compound & space group & case & experimental value & functional & remark & result \\
\hline
LaSb$_2$Y & P4/mmm & - & - & LDA & - & density of electronic states g(E) within roughly 0.2 eV on either side of the Fermi level 0.136 states/eV per atom; shear modulus (VRH average) 36.98 GPa; Hill-averaged Young's modulus 93.27 GPa; C$_{11}$ 112.0 GPa; C$_{12}$ 67.91 GPa; C$_{13}$ 15.05 GPa \\
N$_2$NbTa & C2 & (010) plane strained biaxially by +1% & - & LDA & - & density of electronic states g(E) within roughly 0.4 eV on either side of the Fermi level 0.139 states/eV per atom \\
CoNi2Si6 & Immm & - & - & GGA-PBEsol & - & cell volume per atom 13 Å3/atom \\
AlZn & Pm$\bar{3}$m & - & - & GGA-PBEsol & - & cell volume per atom 16 Å3/atom \\
Al$_{12}$CuIr$_3$ & Pmm2 & pressurized to 2.5 GPa & - & r²SCAN & - & lattice parameter a 4.360 Å; b 7.656 Å; unit-cell parameter c 7.171 Å; theoretical density 6.687 g/cm3; average nearest-neighbor distance 2.472 Å; minimum first-shell coordination distance d$_{min}$ of Cu 2.389 Å \\
alpha-Zr & - & -3.6% (0001) biaxial strain, out-of-plane dimension fixed & - & GGA-PBEsol & without LO-TO splitting & maximum zone-center phonon frequency (no LO-TO splitting) 197 cm⁻¹ \\
LuIn2Ga & P4/mmm & - & - & GGA-PBEsol & - & bulk elastic modulus 69 GPa \\
Ag3SbSe3 & R3c & - & - & GGA-PBE & - & heat of formation -0.1 eV per atom \\
O$_3$TiY & P3m1 & pressurized to 20 GPa & O3TiY (phase not stated) at ambient pressure: saturation moment per atom 0.168 μB (single crystal, 4.2 K) & LDA & - & total magnetic moment per atom 0.1 Bohr magnetons per atom \\
PdTe$_2$ & P$\bar{3}$m1 & +2.25% shear, axes [1$\bar{1}$00] and [0001] & - & GGA-PBEsol & - & density of electronic states g(E) within roughly 0.2 eV on either side of the Fermi level 0.484 states/eV per atom; total energy per atom referenced to zero strain 0.724 meV per atom; shear stress 0.523 GPa \\
AlCMo$_4$P$_2$ & P$\bar{3}$m1 & - & - & LDA & - & density of electronic states g(E) within roughly 0.2 eV on either side of the Fermi level 0.796 states/eV per atom \\
GdAuSi2 & Immm & - & - & PBE+U & - & largest on-site spin moment 6.920 Bohr magnetons \\
beta-Sn3N4 & P63/m & +2% biaxial strain in the (0001) plane & - & GGA-PBEsol & - & total energy per atom referenced to zero strain 8.565 meV per atom; average in-plane stress (tensile positive) 4.087 GPa \\
HfN & P6$_3$/mmc & - & HfN (Fm-3m): volume 11.53 Å³/atom (diffraction) & PET-MAD-S 1.6 (machine-learned potential) & - & cell volume per atom 12 Å3/atom \\
LiCl & P63mc & - & LiCl (Fm-3m): highest zone-centre phonon 201 cm⁻¹ (film, far-infrared transmission) & LDA & without LO-TO splitting & maximum zone-center phonon frequency (no LO-TO splitting) 378 cm⁻¹ \\
HfO$_4$Sn & P$\bar{4}$m2 & - & - & GGA-PBE & - & cell volume per atom 12 Å3/atom \\